Task: estimate the RPBE on r2SCAN+rVV10 geometries result for a short-circuited WSi₂(001)/HfO₂(001)/WSi₂(001) capacitor with a ferroelectric Pca2_1 film and Si-terminated electrodes (8 cation planes thick, tetragonal WSi2 strained to fit the film, abrupt single-domain model, polarization counted from cubic fluorite) (remark: the same calculation in HSE06 missed its lab check).
Answer: φ_Bn at the interface where P points from the electrode into the film 1.75 eV, φ_Bn at the interface where P points from the film into the electrode 2.39 eV, hole barrier height for polarization directed away from the interface 2.87 eV and hole barrier Φ_h at the interface with positive bound polarization charge 2.23 eV

Q: What does DFT-r2SCAN give for an O atom (bonded to 3 Ga; 3.57 Å from the defect) at an O vacancy holding one H (charge -1; as H on metal; the missing O was bonded to 2 In and 1 Ga; nearest metals Ga at 1.8 Å, In at 2.2 Å, In at 2.2 Å, Ga at 3.4 Å and In at 3.5 Å) in amorphous In-Ga-Zn-O (In:Ga:Zn = 2:3:1) (remark: not checked against measurements; a learned potential made the glass; it may ionize in a larger cell; metals trap two of the electrons, and in HSE06 such forms are almost never as stable as charge +1; includes a lasting rearrangement of the glass; without the cell's charged background, about 0.2 eV higher per unit of positive charge; with the core hole its sign may differ)?
A: The initial-state chemical shift of the O 1s binding energy from its mean in the defect-free film is -0.17 eV and the change in the atom's initial-state O 1s binding energy on introducing the defect is 0.04 eV.

Task: estimate the HSE06 (relaxed in HSE06) result for O interstitial in amorphous InGaZnO₄ (at a site where it rests at charge 0 as a peroxide ion, with O bonded to Ga at 1.91 Å, In at 2.63 Å, and O bonded to In at 2.17 Å, In at 2.24 Å, Fermi level at the conduction band minimum, against ½O2) (remark: a learned potential made the glass; not checked against measurements, and a related check on crystals missed; one site in one model).
Answer: defect formation energy, q = 0 0.71 eV

Q: What does r2SCAN with HSE06 band edges give for Niᵢ in sinoite (Si₂ON₂) (in the growth that favours it most, with chemical potentials relative to the elements of -0.02 eV for Ni) (remark: a lower state may be missing; not checked against measurements)?
A: The E_form at the VBM (q = +1) is -0.10 eV, the E_form at the VBM (q = 0) is 3.67 eV, the E_form at the VBM (q = -1) is 8.54 eV, the E_form at the VBM (q = -2) is 13.66 eV and the E_form (E_F at midgap) is 3.21 eV.

Task: estimate the r2SCAN+rVV10 result for the reaction O-[C3H9Si]* + GaMe3 → O-GaMe2* + [C3H9Si]Me (GaMe3 = trimethylgallium) at a full inhibitor layer of (dimethylamino)trimethylsilane (bound by SiMe3(NMe2) + H* → SiC3H9* + C2H7N; 2.7 per nm²) on OH-terminated amorphous Al₂O₃ (7.2 OH nm⁻²) (1.11 nm² cell) (remark: one patch of a glass that a learned potential made; the slab has a lower form).
Answer: d(Si–C) of the reacting pair at the TS 2.15 Å, d(Ga–O) of the reacting pair at the TS 1.91 Å, d(Si–O) of the reacting pair at the TS 1.86 Å and d(Ga–C) of the reacting pair at the TS 2.29 Å

Task: estimate the PBEsol + Boltzmann transport with a constant mean free path result for FeB-type TiSi (Pnma) (r2SCAN structure, axes b < c < a) (remark: the same calculation in r2SCAN missed its lab check).
Answer: Hall carrier concentration n_H at 295 K (from the magnitude of the mean R_H) 0.714 ×10²² cm⁻³ and Hall mobility per nanometre of carrier mean free path (T = 295 K) 2.93 cm2/V·s

Task: estimate the RPBE result for diffusion of the Al vacancy along the coincidence interface of RhAl(110) with O-terminated α-quartz SiO2(0001) (matched at 10:6 surface cells, rotated by 0°, SiO2 strained by 0.9% and -1.1%) (remark: the same calculation in r2SCAN missed its lab check; an idealized interface; metastable, as the host can rebuild around the defect).
Answer: ΔE_m ([001]) 1.55 eV, ΔE_m ([1-10]) 2.02 eV, migration barrier along the easiest direction, referenced to bulk -0.41 eV and migration barrier in the easiest direction minus the bulk's, plus the segregation energy 0.67 eV

Q: What does DFT-PBEsol give for sphalerite-type GaN with Zr occupying 6.25% of the cation sublattice and compensating vacancies occupying 2.08% of it (stress-free, one quasi-random Ga44Zr3N48 cell) (remark: not checked against measurements)?
A: The a-axis lattice parameter is 4.529 Å.

Task: estimate the transition-state theory on optB88-vdW//r2SCAN+rVV10 result for the reaction Hf(NMe2)4 → Hf(NMe2)3* + NMe2* (Hf(NMe2)4 = tetrakis(dimethylamido)hafnium) at a full inhibitor layer of acetic acid (bound by AcOH → C2H3O2* + ½ H2; 6.8 per nm²) on bare cobalt(0001) (1.47 nm² cell, gas at 10 Pa) (remark: not checked against measurements; a structure isn't fully relaxed; from a constrained structure, not a true saddle; the final products' energy is unknown; the inhibitors move aside, over an unknown barrier; with estimated vibrations).
Answer: log10 of the net rate per site in s⁻¹ at 150 °C, for this reaction in the absence of competing ones -37.7, log10 of the net rate per site in s⁻¹ at 250 °C, for this reaction in the absence of competing ones -31.6 and log10 of the net rate per site in s⁻¹ at 350 °C, for this reaction in the absence of competing ones -27.3

Task: estimate the DFT-PBEsol result for monoclinic (P21/c) HfO2 with Be on 3.12% of the cation sites and compensating vacancies on 1.56% of the O sites (clamped to the polar phase's (001) plane at -2% biaxial strain, in its own lowest orientation, one quasi-random Hf31BeO63 cell) (remark: not checked against measurements).
Answer: mean static relative permittivity at constant strain 17.2, static ε^S_33 in the film frame, long axis along the normal and twofold axis in the plane 14.8, average high-frequency dielectric constant ε_∞ 4.91, minimum principal static dielectric constant (clamped, constant strain) 14.5, intermediate principal value of the clamped static dielectric tensor 18.3 and largest eigenvalue of the static dielectric tensor at fixed strain 18.8

Q: What does HSE06-D3(BJ)//r2SCAN+rVV10 give for the ligand transfer F* + HBr → Br* + HF, which hands Br to the added Al atom (originally bonded to 5 F) on α-AlF3(01-12) with one added AlF3 unit (1.92 nm² cell) (remark: not checked against measurements)?
A: The energy of adsorption before the reaction step (negative if bound) is -0.93 eV, the ΔE_rxn (separated reactants → separated products) is 0.23 eV, the ΔE_rxn (separated reactants → adsorbed products, before desorption) is 0.02 eV and the desorption energy of the volatile product is 0.21 eV.

Task: estimate the DFT-HSE06 result for Zr_Si in beta-Si₃N₄ (charge -1, spin 1/2, about Cs symmetry, nucleus: Si with 4 N at 1.65 to 1.75 Å, 3.06 Å from the atom with the most spin, mean of 2 alike).
Answer: Voronoi spin population of the atom 0.012 electrons, s-orbital spin population in the atom's PAW sphere 0.005 electrons, p-orbital spin population in the atom's PAW sphere 0.007 electrons and N_d↑ − N_d↓ in the atom's PAW sphere 0.001 electrons

Q: What does r2SCAN+rVV10 give for one NH3 molecule in phosphosilicate glass with one P to eight Si (modelled as Si32P4O74) (at one cell's bottleneck, in a ring of 8 Si, 1 P and 9 O atoms, centred 1.62 Å from the nearest atom of the undisturbed glass, closest contact N to Si 1.88 Å, at the transition state) (remark: the glass is a bond-switching model; a lower path may be missing)?
A: The net AIM charge on the molecule is 0.05 e, the maximum bond length in the molecule is 1.034 Å, the greatest distance moved by any atom of the glass is 0.88 Å and the deformation energy of the glass is 2.65 eV.

Q: What does DFT-r2SCAN give for zinc-blende SiC (3C, F-43m) containing 7.6×10²⁰ Ga atoms/cm³ in place of 1.56% of the Si atoms (periodic array of neutral dopants, at the undoped r2SCAN lattice) (remark: not checked against measurements)?
A: The average relative change in lattice parameter for an unconstrained cell is 0.108 %, the solute lattice expansion coefficient (linear strain per solute number density) is 1.42 Å^3 and the calculated bandgap variation arising from impurity-induced lattice strain alone is 0.002 eV.

Q: What does ωB97M-V/SMD//B3LYP-D4 give for the aqueous cleavage of the Si-H bond of Si(AsH2)(SiH3)(OH)-H (a cluster model of silicon with arsenic) by F⁻ (3 further explicit waters, etchant at 1 mol/L, an alternative to the lowest path found, associative path) (remark: this method missed its lab check)?
A: The Gibbs free energy barrier at 25 °C (largest rise from the reactants or any preceding minimum) is 91.7 kJ mol⁻¹.

Q: What does HSE06 on r2SCAN+rVV10 geometries give for a freestanding ZrO₂ membrane with (001) faces and 6 cation layers, derived from the polar oIII polymorph (Pca2_1) (polar axis c, with 1 × (F⁻ added on the positive face and O replaced by F on the negative face) per 27 Å² cell) (remark: this method missed its lab check; the k-mesh can miss a band edge)?
A: The E_vac − E_VBM(bulk) at the positive polar surface is 7.33 eV and the IE from the bulk valence band edge (P⁻ face) is 8.38 eV.

Task: estimate the optB88-vdW//rev-vdW-DF2 result for alpha-alane (AlH₃) (remark: on a k-mesh that can miss the band edges).
Answer: calculated VBM–CBM gap 2.47 eV
When it is measured, the optical gap is 3.72 eV (powder, UV-vis diffuse reflectance absorption edge).

Task: estimate the r2SCAN+rVV10 result for Pt(MeCp)Me3 adsorbed on bare monoclinic HfO2(-111) (coverage 0.76 per nm², intact).
Answer: q_ads (Bader, net) 0.04 e and vacuum level shift ΔE_vac due to adsorption -0.82 eV

Q: What does DFT-HSE06 give for Be on B's site in BN (F-43m) (charge -1)?
A: The Be–N distance to the 4 nearest N neighbors is 1.64 Å and the longitudinal force constant Φ_L(Be–N) for the 4 N atoms nearest to Be is 10.0 eV/Å².

Q: What does PBE0-D3(BJ)//ωB97X-D3(BJ) give for Br atom elimination from SeBr₂ upon gas-phase electron capture to leave the SeBr⁻ anion (remark: not checked against measurements)?
A: The thermodynamic energy threshold E_thr at 0 K is -0.30 eV.

Q: What does harmonic transition-state theory on optB88-vdW//rev-vdW-DF2 give for *MoF₄ → *MoF₃ + *F on Mo₅Si₃(110) (Si-terminated) (remark: the same calculation in rev-vdW-DF2 missed its lab check on barriers; the saddle is mainly another motion than the bond's breaking; further bonds break past the saddle)?
A: The log10 k_f(200 °C) in s⁻¹ is 9.8, the log10 k_f(300 °C) in s⁻¹ is 10.2, the log10 k_f(400 °C) in s⁻¹ is 10.6 and the log10 of the reverse reaction rate per site in s⁻¹ at unit coverages and 300 °C is 4.1.

Q: What does r2SCAN+rVV10 on rev-vdW-DF2 geometries give for an ordered monolayer of the thiol C6H6S (R-SH → RS* + ½ H2, R = phenyl) on (110) face of bare tantalum (remark: this kind of calculation missed its lab check; at one density or more, a packing with broken molecules is lower, so the layer may not last)?
A: The surface density that minimises the energy per adsorbed molecule (3.72, 4.35 and 5.21 compared) is 3.72 molecules/nm².

Task: estimate the ωB97M-V//r2SCAN+rVV10 result for the reaction O-H* + butanal → O-(butanal·H)* on amorphous MoO₃, OH coverage 4.1 nm⁻² (native MoOx model) (1.46 nm² cell) (remark: not checked against measurements; one patch of a glass that a learned potential made).
Answer: reaction energy from the separated reactants to the adsorbed products, with the surface annealed -1.07 eV

Q: What does optB86b-vdW give for bilayer PtSe₂ (antiparallel, midway between AbC AcB and AbC BaC) (sites lettered from the bottom, anions in capitals) (remark: not checked against measurements; sensitive to the choice of valence shells)?
A: The energy referenced to the AbC AcB stacking order is 30.19 meV per unit cell and the vertical separation between the closest atomic planes of neighboring layers is 2.965 Å.